DFT results

[MACE-MPA-0 (machine-learned potential)] SnTaSr2O6 (P4/mmm): volume = 13.9 A^3/atom
[DFT-PBE] InCe3 (Pm-3m): calculated band gap = 0.00 eV [experiment: InCe3 (Cu3Au type, Pm-3m): band gap = 0 eV (a metal, no gap)]
[DFT-r2SCAN] AlCo2Nb (P4/mmm): formation energy = -0.27 eV per atom
[DFT-r2SCAN] fcc iron (remark: not the ground state): DOS near EF (about ±0.2 eV) = 0.793 states/eV per atom, average Fermi velocity = 4.508 10⁵ m/s, near-EF spin polarization = -66.76 %, maximum atom-resolved spin moment = 2.927 μB [experiment: ordered moment = 0.7 μB (fcc, for Fe, metastable fcc phase)]
[PBE+D3(BJ)] ZrSnTe4 (P3m1), -1.6% biaxial strain in the (0001) plane: unit-cell edge length a = 3.939 Å, lattice constant c = 13.27 Å, D_calc = 6.708 g/cm³, avg. NN distance rNN = 2.911 Å, shortest Te–neighbor distance in the first coordination shell = 2.896 Å, maximum distance from Te to its first-shell neighbors = 2.931 Å
[DFT-PBEsol] cadmium bromide, two-dimensional structure (remark: doubtful): orientationally averaged effective hole mass (harmonic average) = 1.380 m0
[rev-vdW-DF2] WPbS2Se2 (P2/m), +1.6% strain along [001], no Poisson relaxation: strain-induced change in total energy = 1.766 meV per atom, uniaxial stress σ (positive in tension) = 1.515 GPa
[DFT-PBE] CuInSe2 (P-4m2) (remark: without LO-TO splitting): highest Γ-point phonon frequency = 196 cm-1 [experiment: CuInSe2 (I-42d): highest zone-centre phonon = 212 cm⁻¹ (unpolarised far-infrared reflectivity)]
[PBE+D3(BJ)] VSe2 (P-3m1): DOS near EF (about ±0.2 eV) = 0.617 states/eV per atom, near-EF spin polarization = -0.84 %, maximum atom-resolved spin moment = 0.531 μB
[DFT-PBE] Ni2Fe3 (P4/mmm), (100) in-plane biaxial strain of -0.75%: lattice constant c = 18.11 Å, D_calc = 8.386 g/cm³, avg. NN distance rNN = 2.482 Å, shortest Ni–neighbor distance in the first coordination shell = 2.482 Å, maximum distance from Ni to its first-shell neighbors = 2.511 Å, out-of-plane strain normal to (100) = 0.403 %
[DFT (LDA)] EuGe2-type CaSi2 (P-3m1), -2.25% biaxial strain in the (11-20) plane, other dimensions held (remark: doubtful): strain-induced change in total energy = 10.49 meV per atom
[DFT-r2SCAN] ZrVP (Pnma): maximum distance from V to its first-shell neighbors = 2.602 Å
[DFT-PBE] AlNb6Sb (Pm-3), under uniaxial strain of +0.5% in the [111] direction: unit-cell edge length a = 5.248 Å, D_calc = 8.112 g/cm³, avg. NN distance rNN = 2.659 Å, shortest Sb–neighbor distance in the first coordination shell = 2.945 Å, maximum distance from Sb to its first-shell neighbors = 2.948 Å, ⟨ε⊥⟩ = -0.199 %
[MACE-MPA-0 (machine-learned potential)] Sn2In2Cu (C2/c), -4.5% strain along [010], no Poisson relaxation: strain-induced change in total energy = 10.33 meV per atom, uniaxial stress σ (positive in tension) = -3.254 GPa
[DFT-PBEsol] Pt2Ge (P63/mmc), 6 GPa: volume strain εV = -3.076 %
[LDA+U] GdIn3 (Pm-3m): magnetization M = 1.78 μ_B/atom
[DFT-PBE] lanthanum oxytelluride (I4/mmm): D_calc = 6.436 g/cm³, avg. NN distance rNN = 2.632 Å, unit-cell edge length a = 4.135 Å, lattice constant c = 13.20 Å, avg. NN distance at the La site (4 neighbors) = 2.390 Å [experiment: a = 4.113, c = 13.08 Å (diffraction)]
[DFT-PBEsol] Ga6ZnSiN8 (Pm), 3 GPa: maximum distance from N to its first-shell neighbors = 2.086 Å, volume strain εV = -1.500 %
[DFT-r2SCAN] Al3Hf3C5 (P63/mmc), (0001) in-plane biaxial strain of -1%: out-of-plane strain normal to (0001) = 0.478 %
[DFT-PBE] Sn2CuAu (P-3m1), under uniaxial strain of -3% in the [1-100] direction: ⟨ε⊥⟩ = 1.211 %
[HSE06@PBE] Li2NbTaO6 (R-3): calculated band gap = 4.73 eV
[PET-OMat-S (machine-learned potential)] Ni4CoFe5 (C2/m), strained +4.5% in shear between [010] and [001]: strain-induced change in total energy = 8.337 meV per atom, shear stress = 5.312 GPa
[DFT-PBE] ZnBeO2 (Pmn21), (001) in-plane biaxial strain of -3%: unit-cell edge length a = 2.849 Å, lattice parameter b = 5.240 Å, lattice constant c = 4.843 Å, D_calc = 4.887 g/cm³, avg. NN distance rNN = 1.711 Å, shortest Be–neighbor distance in the first coordination shell = 1.589 Å
[DFT-PBE] NaKGe7 (P3m1): formation energy = 0.04 eV per atom
[GFN1-xTB (tight binding)] AlB3N4 (Imm2), 1.5 GPa (remark: doubtful: it relaxed to a cell whose proportions differ from the given one's by over 8%): volume = 10.5 A^3/atom
[HSE06@PBE] calcite-type zinc carbonate, 10 GPa: calculated direct band gap = 7.014 eV
[DFT-PBEsol] barium titanium sulfide (P3m1): orientationally averaged effective hole mass (harmonic average) = 0.928 m0
[DFT-PBEsol] Pt2Hf2S7Se (Cm): formation energy = -0.90 eV per atom
[DFT-r2SCAN] IrMnB2P2 (P1), 4 GPa (remark: doubtful: the cells may differ in a second way, such as a distortion that only some of them made, so their differences needn't come from the stated change): DOS near EF (about ±0.2 eV) = 0.104 states/eV per atom
[DFT-PBEsol] Pb4S3Se (R-3m): calculated band gap = 0.17 eV
[DFT-r2SCAN] tungsten disulfide, two-dimensional structure, biaxial in-plane strain ε = +1%: calculated band gap = 1.62 eV
[GFN1-xTB (tight binding)] β-silicon nitride, under uniaxial strain of -1.5% in the [0001] direction: volume = 11.2 A^3/atom [experiment: unstrained Si3N4 (P63/m): volume = 10.39 Å³/atom (150 K, diffraction)]